rhombohedral Pd2Ag3 (R-3m, no. 166) / r²SCAN / crystal density: 10.97 g/cc / average nearest-neighbor distance: 2.823 Å / unit-cell edge length a: 2.846 Å / unit cell dimension c: 34.72 Å / mean distance d_avg of the 12 nearest atoms from the Pd site: 2.835 Å
monoclinic Cu5BiO5 (C2/m, no. 12) / r²SCAN / crystal density: 7.822 g/cc / average nearest-neighbor distance: 2.001 Å / unit-cell edge length a: 9.721 Å / b-axis lattice constant: 4.398 Å / unit cell dimension c: 6.476 Å / angle β between the conventional lattice vectors a and c: 111.5 °
tetragonal SrMgPF (P4/nmm, no. 129) / LDA / volume: 18.7 Å³/atom
Mn2FeAl3 (P4/mmm) / SOGGA / magnetization M: 0.00 μB/atom
hexagonal Ag2UF6 (P-62m, no. 189) / SevenNet-0 (machine-learned potential) / lowest Γ-point phonon frequency excluding acoustic modes (imaginary reported as negative): 24.87 cm⁻¹
tetragonal Mn2IrCo3Ga2 (P-4m2, no. 115) / PBEsol+DMFT / largest screened d-shell local moment in the paramagnetic phase: 3.405 Bohr magnetons / maximum equal-time d-shell moment: 3.596 Bohr magnetons
orthorhombic TiCoPtAl (Pmma, no. 51) / GGA-PBEsol / formation energy: -0.67 eV atom⁻¹
trigonal NaTi2Cl6 (P-31m, no. 162) / GGA-PBEsol (remark: doubtful: it relaxed to a cell whose proportions differ from the given one's by over 8%) / lowest Γ-point phonon frequency excluding acoustic modes (imaginary reported as negative): 79.99 cm⁻¹
tetragonal ZrNiGe (P4/nmm, no. 129), at 10 GPa / GGA-PBEsol / volume: 14.6 Å³/atom
rhombohedral InGeP (R3m, no. 160) / BLYP (remark: doubtful: it includes the strain energy of another functional's geometry) / formation energy: 0.08 eV atom⁻¹
Nb4Cu3 (P6/mmm) / GGA-PBEsol / computed E_gap: 0.00 eV
cubic YMg2La (Fm-3m, no. 225) / HSE (remark: doubtful: it includes the strain energy of another functional's geometry) / formation energy: -0.16 eV atom⁻¹
tetragonal Nb2WAl (P4/mmm, no. 123) / optPBE-vdW / stiffness matrix element C13: 139.1 GPa / stiffness matrix element C33: 242.5 GPa / stiffness matrix element C44: 85.57 GPa / ν_VRH: 0.325 / vL (polycrystal): 5.317 km/s / transverse acoustic velocity vT in polycrystalline form: 2.705 km/s
trigonal UBi2O6 (P-3m1, no. 164), +3% biaxial strain in the (0001) plane / r²SCAN / volume: 14.3 Å³/atom
cubic CoNi3S4 (P-43m, no. 215) / SOGGA / DOS near EF (about ±0.2 eV): 0.737 states/eV per atom / near-EF spin polarization: 27.64 % / maximum atom-resolved spin moment: 0.880 Bohr magnetons
monoclinic BeCu2ZrS4 (C2, no. 5) / GGA-PBEsol / computed E_gap: 1.18 eV
monoclinic C7H8Se (P2_1, no. 4), at 2 GPa / r2SCAN+D3(BJ) / volume: 9.2 Å³/atom
Rh3Ni2 (R-3m) / SevenNet-l3i5 (machine-learned potential) / volume: 13.2 Å³/atom
Fe3Ge (Fm-3m), +1.5% uniaxial strain along [111], other dimensions held / MACE-MPA-0 (machine-learned potential) / strain energy Es: 2.750 meV atom⁻¹ / uniaxial normal stress (compression negative): 4.789 GPa
tetragonal CrCo2PdN (P4/mmm, no. 123) / MS1 / DOS near EF (about ±0.2 eV): 0.564 states/eV per atom / near-EF spin polarization: 8.09 % / maximum atom-resolved spin moment: 2.566 Bohr magnetons
rhombohedral Na4LiI5 (R-3m, no. 166), +2% biaxial strain in the (11-20) plane, other dimensions held / r²SCAN / harmonic mean of the directional hole effective masses: 0.920 m₀ / strain energy Es: 3.155 meV atom⁻¹ / mean in-plane stress σ∥ (positive = tensile): 0.747 GPa
monoclinic Hf4Ir3Au (Pm, no. 6) / HSE / computed E_gap: 0.00 eV
orthorhombic CaYCo2Al (Imm2, no. 44) / MACE-MPA-0 (machine-learned potential) / lowest Γ-point phonon frequency excluding acoustic modes (imaginary reported as negative): 116.1 cm⁻¹
Ba2Li3Se2Te2 (I4/mmm) / PET-OMAD-S (machine-learned potential) / formation energy: -1.22 eV atom⁻¹
hexagonal CaAgAs (P-6m2, no. 187) / r²SCAN / DOS near EF (about ±0.2 eV): 0.178 states/eV per atom / Fermi velocity averaged over the Fermi surface: 3.941 10⁵ m/s / GH: 25.76 GPa / Young's modulus E in the Hill approximation: 67.60 GPa / relative total energy (P63mc phase taken as zero): 74.08 meV atom⁻¹ / ν_VRH: 0.312
hexagonal MoPt2 (P6/mmm, no. 191) / HSE / DOS near EF (about ±0.2 eV): 0.501 states/eV per atom / Fermi velocity averaged over the Fermi surface: 7.041 10⁵ m/s
Cs2NaLi2Br5 (P1), P1 order / PET-OMat-S (machine-learned potential) / formation energy: -1.76 eV atom⁻¹
ZrTaCoNi3 (R3m) / r²SCAN / computed E_gap: 0.00 eV
orthorhombic Mg2AlSi2 (Immm, no. 71), -0.8% uniaxial strain along [010] / v2-sregTM / computed E_gap: 0.00 eV
trigonal In4Ga2Se5S (P3m1, no. 156) / HSE06+D3 (remark: doubtful: the cell may not be fully relaxed) / unit cell dimension c: 25.19 Å
C15 ZrFe2 / PET-OMat-S (machine-learned potential) / volume: 14.5 Å³/atom; vs experimental value: volume = 14.83 Å³/atom (diffraction)
Cr2GaC MAX phase (P63/mmc), +1% uniaxial strain along [0001] / GGA-PBEsol / volume: 10.8 Å³/atom